When AlF3 [R32] is calculated with r2SCAN meta-GGA, the average volume per atom is 9.9 Å^3/atom. Experimentally, AlF3 (R-3c) has a volume of 10.90 Å³/atom (diffraction). When MnScTiO4 [Cmc21] is calculated with r2SCAN+U, the mass density is 4.66 g/cm3 and the signed distance to the hull of all other phases (positive above) is 61 meV/atom. We ran GGA-PBE on SrN2 (strontium pernitride) [I4/mmm] and found that its average volume per atom is 15.5 Å^3/atom. We ran r2SCAN+rVV10 on Ag2BiTeI3 [Pm] and found that its calculated min. direct gap is 1.62 eV. We ran GW (G0W0@r2SCAN) on NaCaP [F-43m] (start: r²SCAN) and found that its calculated E_g is 3.10 eV. We ran GGA-PBE on UHfTc2 [Fm-3m] and found that its average volume per atom is 18.4 Å^3/atom. We ran r2SCAN meta-GGA on Mn8Zn5Al3 [Pm-3m] and found that its mass density is 6.18 g/cm3, its E_coh per atom is 2.90 eV per atom and its total density of states (TDOS) at E_F is 0.51 per eV per atom. When Cr(OH)F2·H2O [Cc] is calculated with r2SCAN+U+rVV10, the mass density is 2.89 g/cm3. We ran r2SCAN+U on CoAsO4 [Imma] and found that its site magnetic moment (max.) is 2.98 μB, its magnetization is 0.00 T and its energy by which FM order is favored over the best competing order is -33 meV per magnetic atom. When Sr2SnTe3 [I4/mmm] is calculated with r2SCAN+rVV10, the total magnetic moment per atom is 0.00 μB/atom. We ran r2SCAN meta-GGA on Mn3FeGeSb [Pmm2] and found that its calculated E_g is 0.00 eV. When LiErMg3O5 [Imm2] is calculated with r2SCAN meta-GGA, the ΔE_f is -3.04 eV per atom. When Rb2K2RhO4 [C2/m] is calculated with r2SCAN meta-GGA, the mass density is 3.84 g/cm3, the signed distance to the hull of all other phases (positive above) is 0 meV/atom and the E_coh per atom is 3.52 eV per atom. When SrCoGe2O6 [R3] (double counting: following, kelvin: 600) is calculated with PBEsol+DMFT at 600 K, the magnetic-ion contribution to the states at the poorer edge of the DMFT gap (0 if there is no gap or a wide band sets it) is 0.0 % and the DMFT average long-lived local moment per Co atom is 2.9 μB. We ran a test of r2SCAN+U's magnetic order (no splitting calculated) on Sr2CrMoO6 [C2/m] and found that its HSE06 mean altermagnetic band splitting is 0.000 eV. We ran r2SCAN+U on K3Cu2Mn2F12 [P2] and found that its signed distance to the hull of all other phases (positive above) is 0 meV/atom.